Calculated properties

Compound; Symmetry; System; expt.; Method; Remark; Result
In₅N₄As; I4̄m2; -; -; HSE06 hybrid DFT; -; density of states within about 0.2 eV of the Fermi energy 0.093 states/eV per atom
silicon carbide (SiC); P3m1; -; -; Tersoff (force field); -; lowest ω_opt(Γ) (< 0 if imaginary) 194.1 cm^-1
CdZn3Se3Te; Pmm2; -1.2% uniaxial strain along [010]; -; Stillinger-Weber (force field); -; cell volume per atom 25.3 Å³/atom
MgNi₂Cu₃; P6/mmm; -; -; r²SCAN+rVV10; -; formation energy from the elements 0.03 eV/atom
L21 ScCu₂In; -; biaxially strained by +2% in the (001) plane; unstrained ScCu2In (Fm-3m): volume = 16.09 Å³/atom (diffraction); CHGNet 0.3.0 (machine-learned potential); -; cell volume per atom 16.4 Å³/atom
L12 CrPt₃; -; -; ordered moment = 2.88 μB (for Cr, polarized neutron diffraction); DFT-LDA; -; "density of states within about 0.2 eV of the Fermi energy 1.140 states/eV per atom; spin polarization ratio near the Fermi energy 60.00 %; highest spin moment of any atom 2.459 μB"
SrIrZnCd; Cm; -; -; r2SCAN meta-GGA; -; mean Cd–neighbor distance (6 nearest neighbors) 2.695 angstrom
La₄Y₂O₉; P3m1; -; -; DFT (PBEsol); without LO-TO splitting; maximum zone-center phonon frequency (no LO-TO splitting) 555 cm^-1
HfPt; Pmma; -; -; HISS; -; calculated energy band gap 0.00 eV
germanium diselenide (GeSe₂); I4̄2d; biaxially strained by -1.5% in the (110) plane; -; r2SCAN meta-GGA; -; cell volume per atom 27.8 Å³/atom
Pb₃Zn₃Te₄Se₂; P1; -; -; rVV10; -; cell volume per atom 33.7 Å³/atom
MgCdZnO₃; P3m1; ε_[11̄00] = -1.5%, uniaxial; -; HSE06 hybrid DFT; -; calculated minimum direct band gap 1.978 eV
CsNaHgO₂; I4mm; -; -; r2SCAN meta-GGA; -; formation energy from the elements -1.01 eV/atom
pyrochlore calcium pyrotantalate; -; ε_[111] = -4.5%, uniaxial; -; MS0; -; calculated energy band gap 2.45 eV
Ba2LaTaO6; C2/m; at 2.5 GPa; -; r2SCAN meta-GGA; -; cell volume per atom 15.9 Å³/atom
CaOCl; C2/m; -; -; HSE06+D3; -; calculated minimum direct band gap 5.424 eV